Simulation summary

At the HSE06 level, a neutral Ti-on-Rh antisite in Cu$_4$RhTi in F$\bar{4}$3m, cubic (24-atom cell, from the pure elements) (remark: doubtful: it includes the strain energy of another functional's geometry) shows a formation energy of 1.3 eV.
According to HSE06, a neutral Ga interstitial in In2GaN3 in C2221 (24-atom cell) has a calculated widest gap near the Fermi level of 0.456 eV and a calculated gap between filled and empty levels of 0.000 eV.
At the HSE12 level, a neutral Ga-on-Ni antisite in Ga$_4$NiRh$_2$La in R$\bar{3}$m, rhombohedral (32-atom cell) shows a density of states within about 0.4 eV of the Fermi level of 0.365 states/eV per atom.
At the MACE-MPA-0+D3(BJ) (machine-learned potential) level, CdTiTeO6 in P312 shows a bulk modulus of 129 GPa.
At the HISS+SOC level, the (010) surface of CdPb$_5$S$_6$ in C2/m, monoclinic (12.3 Å film) shows an electron affinity of 3.6 eV.
According to HISS, the (110) surface of NaCdAs in F-43m (13.8 Å film) (remark: doubtful: it includes the strain energy of another functional's geometry) has a surface energy of 0.4 J/m².
At the r²SCAN+SOC level, a neutral vacancy on the Se sublattice (site 2 of 3) in Pt$_5$S$_2$Se$_3$Te$_5$ in P3m1, trigonal (60-atom cell) shows a density of states within about 0.4 eV of the Fermi level of 0.306 states/eV per atom.
At the PBEsol level, the (101) surface of AuRu$_4$Sc$_5$ in P4/mmm, tetragonal (9.4 Å film) shows a work function of 3.5 eV.
At the PBEsol level, Zn substituting for In in LiInP2O7 in P21 (1 in 4) shows a net spin moment of the cell of 1 μB and a largest spin moment on one atom of 0.109 μB.
According to r²SCAN, Ni$_4$PtPdB$_2$ in Amm2, orthorhombic has a bulk modulus of 233 GPa.
At the r²SCAN level, the (100) surface of PdSc$_2$Si$_2$ in P4/mbm, tetragonal (6.3 Å film) shows a surface energy of 1.7 J/m².
According to PBEsol, IrHf$_2$ in Fd$\bar{3}$m, cubic has a bulk modulus of 167 GPa.
At the PBEsol level, the (100) surface of Sn$_4$Ni in P4/nbm, tetragonal (6.3 Å film) shows a mean distance to the nearest neighbour of 2.670 Å, a distance between the film's outermost nuclei of 4.125 Å and a shortest distance between two atoms of 2.568 Å.
At the r²SCAN level, RhIr$_9$Nb$_2$ in P4/mmm, tetragonal shows a density of states within about 0.4 eV of the Fermi level of 0.755 states/eV per atom.
According to optB86b-vdW, a (010)-oriented slab of NiPt$_5$ (about 12 Å thick) has a magnetic moment of 0.2 μB per atom.
At the PBEsol level, CsCl-type GaRh shows a formation energy of -0.7 eV per atom. Experimentally, GaRh (Pm-3m) has a formation enthalpy of -146.4 kJ/mol, or -0.7587 eV/atom (powder, high-temperature direct synthesis calorimetry).